First-principles data

V2OF4 (space group P-1), Ti substituting for V, 1 in 8 | HSE06 | unit-cell parameter a 4.891 Å | unit-cell parameter b 5.573 Å | c-axis lattice parameter 6.803 Å | mean dopant–neighbour distance over the 6 closest atoms 1.955 Å | volumetric strain based on volume per atom 2.131 %
NbVAl6 (space group P4/mmm), W(V), 1 in 4 | PBEsol | near-Fermi-level density of states (DOS, window half-width ≈ 0.4 eV) 0.253 states/eV per atom
KPb2C2O6F (space group P6_3/mmc), freestanding sheet, 1 layer | PET-OMAD-S+D3(BJ) (machine-learned potential) | cleavage energy Ecl 0.7 J/m²
Ba2SrMg (space group P4/mmm), Pb(Mg), 1 in 8 | HSE06 (remark: doubtful: it includes the strain energy of another functional's geometry) | energy of substitution -1.4 eV
Tl6SI4 (space group P4/mnc), In(Tl) (site 1 of 2), 1 in 24 | HSE06 | unit-cell parameter a 9.479 Å | c-axis lattice parameter 9.883 Å | mean separation between the doped site and its nearest neighbour (NN) 2.744 Å | volumetric strain based on volume per atom -0.120 %
MgZrRh (space group P4/nmm), (100) facet, 16.2 Å film | r2SCAN+D3(BJ)-ATM | near-Fermi-level density of states (DOS, window half-width ≈ 0.2 eV) 0.595 states/eV per atom
Ba4In2O (space group P21/m), S substituting for O, 1 in 4 | PBEsol | near-Fermi-level density of states (DOS, window half-width ≈ 0.4 eV) 0.790 states/eV per atom
TaRhSi (space group Pnma), vanadium substitutional on Ta, 1 in 8 | r2SCAN | unit-cell parameter a 6.357 Å | unit-cell parameter b 3.729 Å | c-axis lattice parameter 7.272 Å | mean dopant–neighbour distance over the 15 closest atoms 2.914 Å | volumetric strain based on volume per atom -0.855 %
MgZn3S4 (space group Pmm2), Li substituting for Mg, 1 in 4 | PBEsol | computed largest gap near EF 2.384 eV | computed highest occupied to lowest unoccupied eigenvalue gap 0.000 eV [expt.: Zn0.75Mg0.25S (alloy, P63mc): band gap = 3.95 eV (film, 300 K, optical transmission)]
NiTi (space group Pnma), (001) facet, 10.1 Å film | PBEsol | surface energy per unit area 2.3 J/m²
InSn2 (space group I4/mmm), (001) surface, 14.7 Å film | LDA (remark: doubtful: it includes the strain energy of another functional's geometry) | surface energy per unit area 0.5 J/m²
SrCo2PAs (space group I4mm), (100) facet, 7.6 Å film | PBEsol+DMFT | largest long-lived d-shell local moment in the paramagnetic state 0.327 μB | largest instantaneous d-electron local moment 1.399 μB | quasiparticle mass renormalisation 1.422
Sr2CaLaIr (space group P4/mmm), Ni(Ir), 1 in 6 | r2SCAN | energy of substitution 1.1 eV
ZrPt4S5Se5 (space group Cm) | PET-OMat-S+D3(BJ) (machine-learned potential) (remark: doubtful: it relaxed to a cell whose proportions differ from the given one's by over 8%) | compression modulus 52 GPa
MgAl2Se4 (space group P-42m), S(Se), 1 in 16 | HSE06 | computed largest gap near EF 3.042 eV | computed highest occupied to lowest unoccupied eigenvalue gap 3.042 eV
Ca2BiF (space group P2_1/c) | r2SCAN+D3(BJ)-ATM | formation energy from the elements -2.3 eV/atom